{"formula": "As4S4", "sg": "I-42m", "xc": "r2SCAN+rVV10", "atomic volume [A^3/atom]": 26.2, "experimental value": "As4S4 (P21/c): volume 25.13 Å³/atom (293 K, diffraction)"}
{"formula": "K7GeO8P", "sg": "P21", "xc": "HSE06", "atomic volume [A^3/atom]": 18.2}
{"formula": "OsW2Te4", "sg": "P-1", "xc": "r2SCAN+rVV10", "atomic volume [A^3/atom]": 25.3}
{"formula": "SrTa2O6", "sg": "Amm2", "xc": "r2SCAN", "atomic volume [A^3/atom]": 13.7, "experimental value": "SrTa2O6 (Pnma): volume 13.12 Å³/atom (diffraction)"}
{"formula": "WHg2O4", "sg": "C2/c", "xc": "HSE06", "atomic volume [A^3/atom]": 17.4}
{"formula": "CeGeO4", "sg": "I41/a", "xc": "HSE06", "atomic volume [A^3/atom]": 11.9}
{"formula": "YAsO4", "sg": "P21/c", "xc": "r2SCAN", "atomic volume [A^3/atom]": 12.4, "experimental value": "YAsO4 (I41/amd): volume 12.40 Å³/atom (diffraction)"}
{"formula": "HgAg2GeTeSe3", "sg": "Cm", "xc": "r2SCAN+rVV10", "atomic volume [A^3/atom]": 27.1}
{"formula": "BeReYB3", "sg": "Pbam", "xc": "r2SCAN", "atomic volume [A^3/atom]": 10.9}
{"formula": "Al6Ga6PdNd4", "sg": "Im-3m", "xc": "r2SCAN", "atomic volume [A^3/atom]": 19.6}
{"formula": "Fe4Te5", "sg": "P2/c", "xc": "r2SCAN", "atomic volume [A^3/atom]": 28.9}
{"formula": "Li2MgHgP2", "sg": "I-42d", "xc": "r2SCAN", "atomic volume [A^3/atom]": 18.4}